Computed values

According to PET-OMAD-S (machine-learned potential), TaNb$_2$WO$_8$ in P$\bar{1}$ has a bulk modulus of 257 GPa. According to PET-MAD-S 1.6+D3(BJ) (machine-learned potential), LiAgBi$_2$I$_8$ in C2/m has a formation energy of -0.86 eV per atom. According to DFT-PBEsol, ordered In$_{0.5}$Ga$_{0.5}$N in P$\bar{4}$m2 has a highest zone-centre vibration of the computed cell of 611.2 cm⁻¹ and an energy of mixing from InN and GaN in the F-43m structure of 46.85 meV/atom. At the DFT-PBE level, ordered Si$_{0.5}$Ge$_{0.5}$ in I$\bar{4}$m2 shows a lattice constant a of 3.970 Å and a lattice constant c of 28.04 Å. At the DFT-r2SCAN level, MgCd$_2$S$_3$(0 1 0) surface in Imm2 (thickness t = 6.1 Å) shows an ionization potential of 6.33 eV. At the DFT-PBEsol level, the point defect Ru$_{\mathrm{Mo}}$ (6-fold site) in HfMoCN in P3 (substitution level 1/9) shows a substitution energy of 1.95 eV. At the DFT-PBE level, MoGeSi(1 1 0) surface in I4mm (thickness t = 4.6 Å) shows a mean distance to the nearest neighbour of 2.532 Å, a distance between the film's outermost nuclei of 2.607 Å and a shortest distance between two atoms of 2.480 Å. According to DFT (LDA), the point defect Sb$_{\mathrm{S}}$ (next to 3 Hg and 1 Zn) in MgHgZn$_2$S$_4$ in P3m1 (substitution level 1/16) (remark: doubtful: the moment doesn't fit the electron count, so bands are partly filled on this k-mesh) has a calculated gap between filled and empty levels of 0.000 eV. According to DFT (LDA), the (010) surface of orthorhombic PtSi in Pnma (9.0 Å film) has a density of states within about 0.4 eV of the Fermi level of 0.362 states/eV per atom. At the DFT-r2SCAN level, the point defect Ga$_{\mathrm{Si}}$ in LaRu$_2$Si$_2$ in I4/mmm (substitution level 1/10) shows a density of states within about 0.4 eV of the Fermi level of 0.449 states/eV per atom. According to DFT-PBE, fluorite-type CoSi$_2$(1 1 1) surface in Fm$\bar{3}$m (thickness t = 9.2 Å) has a work function of 5.07 eV. In the lab, CoSi2 (Fm-3m) shows a work function of 4.4 eV. At the PBE+D3(BJ) level, In$_2$AlP$_3$(0 1 0) surface in Imm2 (thickness t = 12.2 Å) shows an electron affinity of 3.80 eV. According to DFT-PBE, B2 CoFe in Pm$\bar{3}$m has a largest spin moment on one atom of 2.720 μB. Experimentally, it has an ordered moment of 2.9 μB (for Fe). At the rSCAN level, ScTiN$_2$ in P4/mmm shows a density of states within about 0.4 eV of the Fermi level of 0.274 states/eV per atom. At the RPBE level, the point defect P$_{\mathrm{i}}^{0}$ in GaBP$_2$ in P3m1 (36-atom supercell) (remark: doubtful) shows a net spin moment of the cell of 0.362 μB and a largest spin moment on one atom of 0.051 μB. According to DFT-PBE, a 2D sheet of CdPbSn$_2$Cl$_8$ has a formation energy of -1.07 eV per atom. According to DFT-PBE, ordered PbS$_{0.5}$Se$_{0.5}$ in P4/mmm has a calculated smallest direct gap of 0.227 eV. In the lab, PbS0.5Se0.5 (alloy, Fm-3m) shows a band gap of 0.33 eV (300 K). According to r2SCAN+rVV10, a sheet of SnBiSbTe4 in R3m (2 layers) (remark: doubtful) has an ionization potential of 4.84 eV. According to DFT-PBEsol, a 2D sheet of Zr$_2$VSe$_6$ has a work function of 5.54 eV. According to DFT-r2SCAN, the (110) surface of Sn in Fm-3m (8.5 Å film) has a work function of 4.10 eV. Measurements on Sn (I41/amd) find a work function of 4.3 eV (clean surface). According to DFT-PBE, the (11-20) surface of TiNbInC in P-6m2 (7.9 Å film) has a work function of 3.59 eV. According to MACE-MPA-0 (machine-learned potential), the point defect V$_{\mathrm{Ga}}^{0}$ (site 2 of 2) in a sheet of ordered In$_{0.5}$Ga$_{0.5}$Te (36-atom supercell, referenced to the pure elements) has a formation energy of 1.74 eV. At the DFT-PBE level, cristobalite-like GeSe$_2$(1 1 0) surface in I$\bar{4}$2d (thickness t = 10.2 Å) shows an ionization potential of 5.68 eV. At the DFT-PBEsol level, TiNbO$_4$(1 0 0) surface in Cmmm (thickness t = 9.9 Å) shows a surface energy of 0.95 J/m². At the DFT-PBEsol level, Fe$_4$Ni(0 1 0) surface in Fmmm (thickness t = 8.0 Å) (remark: doubtful: it includes the strain energy of another functional's geometry) shows a surface energy of 2.93 J/m². According to DFT-PBE, lacunar spinel Mo$_4$GaS$_8$ in F$\bar{4}$3m has a volume of 18.2 Å³ per atom. Experiment gives it a volume of 17.77 Å³/atom (diffraction). At the DFT-r2SCAN level, the point defect V$_{\mathrm{Y}}^{0}$ (site 1 of 2) in Y$_2$Ga$_2$AlInN$_6$ in P1 (36-atom supercell) shows a net spin moment of the cell of 3 μB and a largest spin moment on one atom of 0.615 μB. At the DFT (LDA) level, a neutral F interstitial in diamond-cubic Ge in Fd-3m (32-atom cell) shows a density of states within about 0.4 eV of the Fermi level of 0.112 states/eV per atom. At the HSE06@PBE level, the point defect V$_{\mathrm{Se}}^{0}$ in a sheet of WSSe (with -1% equibiaxial in-plane strain applied to a 36-atom cell) shows a calculated widest gap near the Fermi level of 1.847 eV and a calculated gap between filled and empty levels of 1.847 eV. According to DFT-r2SCAN, molybdenum-site vanadium (site 2 of 3) in a sheet of TaMo$_3$Se$_8$ (substitution level 1/9) has a density of states within about 0.4 eV of the Fermi level of 0.410 states/eV per atom. At the DFT-PBEsol level, the point defect C$_{\mathrm{i}}^{0}$ in Ti$_4$C$_3$N in Pm$\bar{3}$m (32-atom supercell) shows a density of states within about 0.4 eV of the Fermi level of 0.257 states/eV per atom. At the MACE-MPA-0 (machine-learned potential) level, Ba$_3$Zn$_3$As$_2$TeO$_{14}$ in P321 shows a shear modulus (Hill average) of 29.54 GPa, a Young's modulus (Hill average) of 78.10 GPa, an elastic constant C11 of 96.52 GPa, an elastic constant C12 of 50.20 GPa, an elastic constant C13 of 58.45 GPa and an elastic constant C33 of 149.3 GPa.